DFT results

compound  space group  case  functional  remark  result  experiment
orthorhombic Cu2LiO2  Pnma  -  r²SCAN with the gap of HSE06, with independent particles  -  film extinction coefficient at 365 nm 0.41; film n at 365 nm 3.02  -
Ca5Si3  I4/mcm  -  r²SCAN  -  volume 26.9 Å³ per atom  volume 27.13 Å³/atom (diffraction)
cubic KClO4  F-43m  -  HSE06  -  calculated band gap 7.14 eV  KClO4 (Pnma): band gap 6.0 eV (approximate value)
tetragonal Mn4Y8Ba5O21  I4/m  -  r²SCAN+U  -  E_f -3.28 eV per atom  -
double perovskite WMgSr2O6  I4/m  -  r²SCAN, of the electrons alone, at long wavelengths  -  Δn 0.011; RI 2.013  -
Ag2CdSiTeSe3  Cm  -  r²SCANh, of the electrons alone, at long wavelengths  -  Δn 0.074; RI 2.649  -
cubic RhBiTe  P213  -  HSEsol  -  net spin moment 0.00 Bohr magnetons per atom  -
tetragonal Hf2Ba3O7  I4/mmm  -  r²SCAN+rVV10  -  compression modulus 140 GPa  -
BaRuGe  P4/nmm  -  r²SCAN  -  volume 27.5 Å³ per atom  -
rhombohedral In4CdSb4S  R3m  -  r²SCAN+rVV10  -  E_f -0.28 eV per atom  -
monoclinic ZrTlF5  P21/c  -  r²SCAN+rVV10  -  density ρ 6.35 g cm⁻³; energy above the lowest-energy combination of other phases -14 meV atom⁻¹; E_coh per atom 5.35 eV per atom  density 6.12 g/cm³ (single crystal)
trigonal Al4Ga2O9  P-3c1  -  HSE06  -  calculated band gap 6.67 eV  -
tetragonal SnCa2Ge2  P4/mbm  (211) facet  r²SCAN  -  E_surf 0.68 J/m²  -
rhombohedral Ga2MgSe2S2  R-3m  -  r²SCAN+rVV10  -  frequency of the softest optical mode at the Brillouin-zone center 38 cm-1; highest Γ-point phonon frequency including LO–TO splitting 461 cm-1; static dielectric constant perpendicular to the layers 6.62  -
Ba3Ga4O9  P-1  gap: HSE06, wavelength: 589, thickness: 500  r²SCAN with independent particles and HSE06's gap, where absorption reaches 1 per μm  by direct transitions alone, 0.25 eV above the indirect gap  photon energy at which the absorption coefficient reaches 1 μm⁻¹ 5.03 eV  -
orthorhombic SnGeSe2  Pmc21  -  HSE06  -  calculated band gap 1.13 eV  -